Calculated properties

| crystal | space group | theory | second-order elastic constant C33 [GPa] | second-order elastic constant C44 [GPa] | second-order elastic constant C66 [GPa] | experimental value |
|---|---|---|---|---|---|---|
| rock salt YS | Fm-3m | r2SCAN+rVV10 | 254 | 26.6 | 26.6 | C44 = 30 GPa |
| m-ZrO2 | - | r2SCAN0 | 267 | 95.8 | 138 | - |
| tetragonal AgGaS2 | - | revPBE | 67.4 | 26.8 | 30.4 | C33 = 75.8 GPa (tetragonal, single crystal, 298 K), C44 = 24.1 GPa (chalcopyrite, Brillouin scattering), C66 = 30.8 GPa (chalcopyrite, Brillouin scattering) |
| Co3Al2Si3O12 | Ia-3d | r2SCAN0 | 338 | 99.2 | 99.2 | - |
| jadarite (NaLiHSiB3O8) | - | HSE06+D3 | 132 | 35.3 | 31.4 | - |
| europium iron garnet (Eu3Fe5O12) | - | B3LYP | 252 | 73.5 | 73.5 | C44 = 76.2 GPa (garnet, single crystal, 300 K) |
| 413 MAX phase AlTi4N3 | - | DFT-LDA | 401 | 178 | 169 | - |
| InP | - | r2SCAN+D4 | 99.8 | 46.2 | 46.2 | C44 = 46 GPa (single crystal, 298 K) |
| EuIrGe3 | I4mm | DFT-LDA | 183 | 42.5 | 46.5 | - |
| NbSe3 | P2_1/m | vdW-DF3-opt2 | 101 | 32.6 | 19.3 | - |
| permingeatite (Cu3SbSe4) | - | r2SCAN+D3 | 87.8 | 33.3 | 31.6 | - |
| γ-CuBr | F-43m | r2SCAN+D4 | 60.0 | 16.5 | 16.5 | C44 = 14.7 GPa |
| skutterudite CeRu4Sb12 | - | revPBE+D3 | 227 | 48.7 | 48.7 | - |
| β-K2SO4 | - | GGA-PBE | 43.9 | 6.9 | 16.2 | - |
| Bi12GeO20 | I23 | vdW-DF-cx | 131 | 28.0 | 28.0 | C44 = 25.5 GPa (single crystal, 300 K) |
| CdSiP2 | I-42d | OFR2 | 108 | 54.6 | 52.3 | - |
| eitelite Na2Mg(CO3)2 | - | rev-vdW-DF2 | 101 | 23.6 | 64.5 | - |
| zinc blende AlP | - | vdW-DF-cx | 127 | 60.2 | 60.2 | - |
| scheelite ZrGeO4 | - | GGA-PBEsol | 320 | 73.3 | 91.6 | - |
| rhombohedral Bi2Se3 | R-3m | r2SCAN+rVV10 | 35.1 | 18.1 | 30.5 | - |
| Cu | Fm-3m | OFR2 | 206 | 92.5 | 92.5 | C44 = 75.1 GPa (fcc, single crystal, 298 K), C66 = 75.2 GPa (single crystal) |
| AlAs | - | HSEsol | 119 | 57.2 | 57.2 | C44 = 59.4 GPa (cubic, 298 K) |
| B2 CsBr | - | MS2 | 30.0 | 7.4 | 7.4 | C44 = 7.5 GPa (single crystal, 293 K, ultrasonic) |
| zinc blende HgSe | F-43m | LAK | 52.9 | 20.6 | 20.6 | C44 = 22 GPa (single crystal, 298 K) |
| α-NiS | P6_3/mmc | AM05 | 246 | 12.3 | 23.9 | - |
| rock salt YSb | Fm-3m | HSEsol | 166 | 28.2 | 28.2 | - |
| B2 FeAl | - | r²SCAN | 271 | 108 | 146 | - |
| rock salt CeS | - | revPBE+D3 | 277 | 27.5 | 27.5 | - |
| hexagonal close-packed Tc | - | HSE06+D3 | 674 | 112 | 147 | - |
| L12 FeNi3 | Pm-3m | GGA-PBEsol | 317 | 150 | 150 | C44 = 123 GPa (rectangular parallelepiped resonance) |
| tetragonal WSi2 | - | r2SCANh | 609 | 231 | 224 | C33 = 552.3 GPa, C44 = 211.6 GPa, C66 = 217.5 GPa |
| rock-salt SrO | Fm-3m | revTPSS | 175 | 52.7 | 52.7 | C44 = 56 GPa |